Calculated properties

Compound, Symmetry, Case, Method, Result, expt.
Mn2V3F10, C2/m, -, r2SCAN+U, compression modulus 46 GPa, -
MgSc3NOF12, R3m, -, hybrid DFT (HSE06), calculated minimum direct band gap 3.32 eV, -
K2CdSn, Cmcm, -, DFT (r2SCAN), formation enthalpy -0.3 eV per atom, -
AlVTe2O8, P21/c, -, r2SCAN+D4, net magnetization 0.0 Bohr magnetons per atom, -
ordered In0.5Ga0.5Te, R3m, temperature: 300, r2SCAN+rVV10, "κL along the highest-κ direction at 300 K (r2SCAN, BTE) 10.48 W/(m·K); isotopically pure average lattice thermal conductivity at 300 K (r2SCAN, BTE) 7.56 W/(m·K); relative weight of four-phonon processes in the scattering of heat-conducting phonons at 300 K (r2SCAN Boltzmann transport) 14.7 %; MFP below which phonons contribute 50% of κ_lat at 300 K (r²SCAN, BTE) 86.0 nm; lattice thermal conductivity κa at 300 K from r2SCAN BTE calculations 10.48 W/(m·K); lattice thermal cond. κ_latt ∥ b (T = 300 K, r2SCAN, Boltzmann eq.) 10.48 W/(m·K)", -
Be2GeO4, Pnma, -, DFT (r2SCAN), compression modulus 122 GPa, -
Y8Pt8O27, P-4m2, -, DFT (r2SCAN), crystal density 8.49 g/cm^3; E_hull (compound itself excluded from the hull) 135 meV atom⁻¹; cohesive energy 5.74 eV per atom; density of states at the Fermi energy 0.22 per eV per atom, -
enargite-type copper thiophosphate, -, -, r2SCAN+rVV10, shear modulus G 39 GPa; elastic modulus (E) 103 GPa, -
Nb2CH, R-3m, -, DFT (r2SCAN), crystal density 7.67 g/cm^3; E_hull (compound itself excluded from the hull) 29 meV atom⁻¹; cohesive energy 6.24 eV per atom; density of states at the Fermi energy 0.38 per eV per atom, -
Hf2Zr2CN3, R-3m, -, "r2SCAN, from the optical spectrum", Drude plasma energy ħω_p 7.29 eV, -
MgAl2GeO6, R3, -, r2SCAN+U, mean atomic volume 9 Å^3/atom, -
Cu6Zn2Al, Immm, -, DFT (r2SCAN), net magnetization 0.0 Bohr magnetons per atom, -
tetraindium tritelluride, R-3m, -, vdW-DF-cx, formation enthalpy -0.2 eV per atom, "In4Te3 (Pnnm): formation enthalpy -235.5 kJ/mol (powder, 298.15 K, bomb calorimetry of the reaction with Te to InTe)"
Cs5GeAs3, Pnma, -, hybrid DFT (HSE06), formation enthalpy -0.4 eV per atom, -
ZrSnO4, P2/c, "wavelength: 193, thickness: 1200, diameter: 40, bias: 3, gap: HSE06, bands: semilocal", "HSE06, with r2SCAN's spin-orbit correction", calculated photodiode band gap 5.25 eV, -
BaZn2O3, Immm, -, TASK, calculated TASK lowest direct band gap minus fundamental band gap 0.57 eV, -